Calculated properties

## Re2SiGe [P2_1]
PBE results
formation enthalpy: -0.05 eV per atom

## bcc iron [Im-3m], (111) facet, slab thickness = 4.1 Å
PBE results
average nearest-neighbor distance ⟨d_NN⟩: 2.340 Å
vertical distance between the film's topmost and bottommost nuclei: 3.117 Å
shortest interatomic contact: 2.315 Å

## Cd3HgSe4 [Pm]
r²SCAN results
remark: doubtful: it includes the strain energy of another functional's geometry
formation enthalpy: -0.62 eV per atom

## HfTiO4 (hafnium titanate) [C2/m], (100) facet, slab thickness = 10.0 Å
PBEsol results
average nearest-neighbor distance ⟨d_NN⟩: 1.963 Å
vertical distance between the film's topmost and bottommost nuclei: 8.831 Å
shortest interatomic contact: 1.914 Å

## Hf3SSe5 [P3m1], neutral Se monovacancy (VSe) (site 4 of 5), periodic cell with 36 atoms
PBE results
remark: doubtful: the moment doesn't fit the electron count, so bands are partly filled on this k-mesh
cell spin magnetic moment: 1.747 Bohr magnetons
highest spin magnetic moment among all atomic sites: 0.524 Bohr magnetons

## monoclinic indium monoselenide
r2SCAN+D3(BJ) results
mean spacing of neighbouring layers: 4.467 Å

## cotunnite-type lead difluoride, (010) facet, slab thickness = 5.8 Å
PBE results
electron affinity χ: 1.47 eV

## half-Heusler LiMgP
PBEsol results
computed bandgap energy: 1.40 eV
experiment: optical gap 2.43 eV (taken as a direct gap, at an unstated temperature)

## Ge7Si [C2/m]
PBE results
atomic volume: 23.6 Å³ per atom

## Mo2S3Se [P-6m2], neutral Mo-on-Se antisite (MoSe), supercell size: 36 atoms, reference: pure elements
MACE-MPA-0 (machine-learned potential) results
remark: doubtful: it includes the strain energy of another functional's geometry
defect formation energy: 3.42 eV

## WAs2 (tungsten diarsenide) [C2/m], (100) facet, slab thickness = 8.0 Å
WC results
work function: 4.72 eV

## W2MoS6, neutral W monovacancy (VW) (site 1 of 2) in a sheet, periodic cell with 27 atoms
LDA results
remark: doubtful: the moment doesn't fit the electron count, so bands are partly filled on this k-mesh
cell spin magnetic moment: 1.843 Bohr magnetons
highest spin magnetic moment among all atomic sites: 0.148 Bohr magnetons

## Y4HfTi2SnO14 [C2/m]
PBEsol results
atomic volume: 12.1 Å³ per atom

## SiO2 [I41/amd]
PBE+D3 results
computed E_g (direct): 6.778 eV
experiment: SiO2 (P42/mnm): optical gap 8.75 eV (single crystal, 290 K, optical absorption threshold)

## In2NP [P3m1], (11-20) facet, slab thickness = 5.8 Å
WC results
electron affinity χ: 4.61 eV

## InAlO3 [P6_3/mmc], (10-10) facet, slab thickness = 8.5 Å
PBEsol results
electron affinity χ: 4.40 eV

## CoFe [Cmmm], (100) surface, 6.9 Å film
PBE results
remark: doubtful: it includes the strain energy of another functional's geometry
E_surf: 2.78 J/m²

## CsSnI2Br perovskite [P4/mmm]
r²SCAN results
mass density: 4.257 g/cm^3
average nearest-neighbor distance ⟨d_NN⟩: 3.272 Å
a-axis length: 6.263 Å
cell parameter along the c axis: 5.820 Å
average distance between I and its 2 nearest neighbours: 3.132 Å
average distance between Br and its 2 nearest neighbours: 2.910 Å

## Si3CGe2 [P3m1], Ge-site P (PGe) (site 1 of 2), sublattice concentration 1/8
PBE results
DOS near E_F (about ±0.4 eV): 0.142 states/eV per atom

## B3PN2, two-dimensional crystal
PBEsol results
average nearest-neighbor distance ⟨d_NN⟩: 1.537 Å
thickness between the outermost atoms: 0.000 Å
a-axis length: 4.752 Å
average distance between N and its 3 nearest neighbours: 1.480 Å
average distance between P and its 3 nearest neighbours: 1.820 Å

## karrooite (MgTi2O5) [Cmcm], (001) surface, 10.0 Å film
PBEsol+U results
ionization potential: 5.81 eV

## HgZnSe2 [R3m], neutral Hg-on-Zn antisite, 28-atom cell
LDA results
computed E_gap (HOMO-LUMO): 0.000 eV

## SrCaPt6O8 [Pm-3]
PBE results
formation enthalpy: -1.04 eV per atom

## germanium-I, (111) facet, slab thickness 16.4 Å, H-passivated
PBEsol results
computed bandgap energy: 0.27 eV

## 4Hb-tantalum diselenide
r²SCAN results
remark: doubtful: it includes the strain energy of another functional's geometry
formation enthalpy: -0.90 eV per atom

## AuCuO [Cmme], Cu-site Co (CoCu), sublattice concentration 1/8
PBEsol results
cell spin magnetic moment: 2.063 Bohr magnetons
highest spin magnetic moment among all atomic sites: 1.858 Bohr magnetons

## InGaAl2N4 [P-42m], neutral interstitial N (N(i)), periodic cell with 32 atoms
r²SCAN results
cell spin magnetic moment: 1 Bohr magnetons
highest spin magnetic moment among all atomic sites: 0.377 Bohr magnetons

## TiSi3O8 [C2/m], neutral O monovacancy (VO) (site 3 of 3), supercell size: 36 atoms, reference: pure elements
PBE results
defect formation energy: 5.87 eV

## W2S3Se [Pm], two-dimensional crystal, 1-layer slab
vdW-DF-C09 results
computed bandgap energy: 1.87 eV

## CsCl-type cesium iodide [Pm-3m], (110) facet, slab thickness = 6.4 Å
PBEsol results
ionization potential: 5.04 eV
experiment: CsI (Pm-3m): ionisation energy 6.45 eV (photoelectric threshold)

## LaYO3 (lanthanum yttrium oxide) [P-3m1]
r²SCAN results
a-axis length: 3.806 Å
cell parameter along the c axis: 11.93 Å
mass density: 6.121 g/cm^3
average nearest-neighbor distance ⟨d_NN⟩: 2.356 Å
shortest interatomic contact: 2.264 Å

## MgCdS2 [R-3m]
HSE06 results
computed max. energy gap near E_F: 2.401 eV
computed E_gap (HOMO-LUMO): 2.401 eV